Calculated properties

At the r²SCAN+D3(BJ) level, hexagonal YZnSn in P6₃/mmc (+1% biaxial strain in the (0001) plane) shows a volume of 22.2 Å³ per atom.
According to PET-OMat-S (machine-learned potential), cubic CoV in Pm-3m has a volume of 12.2 Å³ per atom.
According to SevenNet-0 (machine-learned potential), trigonal Pd₂Zn₃ in P-3m1 (+1% biaxial strain in the (0001) plane) has a volume of 16.7 Å³ per atom.
According to DFT-HSE06, orthorhombic Ni₄AgGa in Cmmm has a volume of 12.1 Å³ per atom.
At the DFT-HSE06 level, tetragonal Au₆Si in P4/mmm shows a volume of 17.7 Å³ per atom.
At the DFT-r2SCAN level, tetragonal K₂NaGeOF₅ in I4mm shows a volume of 13.8 Å³ per atom.
At the vdW-DF-cx level, hexagonal CaAu₃Ni₂ in P6/mmm shows a volume of 17.9 Å³ per atom.
At the PET-OMAD-S+D3(BJ) (machine-learned potential) level, orthorhombic C₁₂H₁₄Ru in P2₁2₁2₁ (at 4.5 GPa) shows a volume of 6.7 Å³ per atom. In experiments on C12H14Ru (P212121) at ambient pressure, the volume is 8.68 Å³/atom (100 K, diffraction).